Formula	Space group	Theory	Remark	Calculated bandgap [eV]	experimental value
tetragonal AgZn₂GaSe₄	I4̄2m	DD-RSH-CAM with spin-orbit coupling	-	2.32	-
tetragonal ZrOTe	P4/nmm	DD-RSH-CAM with spin-orbit coupling	-	1.06	-
trigonal ZrSn₂O₆	P3̄1m	HSE06	-	5.06	-
β-Ge3N4	P63/m	HSE06	-	3.70	-
orthorhombic MgGa₂SiN₄	Pmn2₁	DD-r2SCANH with spin-orbit coupling	-	5.24	-
rhombohedral PbNd₃O₆	R3̄	HSE06	4f levels left out	2.91	-
monoclinic PbY₂Te₄	C2/m	HSE06	-	1.24	-
orthorhombic CuZn₃InS₅	C222₁	r2SCANh	-	2.06	-
trigonal ZnGeTeO₆	P312	r2SCAN	-	2.71	-
PdCr2O6	P42/mnm	r2SCAN+U	-	0.00	-
rhombohedral Sr₆ScAl(BO₃)₆	R3̄	HSE06	-	6.89	-
PbTi2O6	C2/m	HSE06	-	2.23	-
cubic ScRuZn₂	Fm3̄m	r2SCAN	-	0.00	-
α-PbO2-type ZnF₂	-	HSE06	-	6.27	ZnF2 (P42/mnm): band gap = 7.0 eV
antiperovskite Sr₃BiN	-	r2SCAN+rVV10	-	0.55	optical gap = 0.89 eV (at an unstated temperature, by diffuse reflectance, on a powder)
Cd3SiO5	P4/nmm	HSE06	-	2.52	-
ZrRh2Cu	Fm-3m	r2SCAN	-	0.00	-
MgAlCrS4	Imma	HSE06	-	2.81	-
cubic BaOs₄Sb₁₂	Im3̄	r2SCAN	-	0.00	band gap = 0 eV (filled skutterudite, a metal, no gap)
TiSn2O4	P42/mbc	DD-r2SCANH with spin-orbit coupling	-	2.20	optical gap = 1.5 eV (roughly, the onset of the photovoltage, at an unstated temperature, by surface photovoltage spectroscopy, on a powder)
Sr3SiO5	I4/mcm	r2SCAN	-	4.65	-
tetragonal PbTi₂SnO₆	P4/mmm	HSE06	-	2.04	-
Hf3NbC4	R-3m	r2SCAN	-	0.00	-
orthorhombic Zn₂PN₃	Cmc2₁	HSE06	-	4.04	band gap = 4.2 eV (powder, N K-edge X-ray emission and absorption spectroscopy)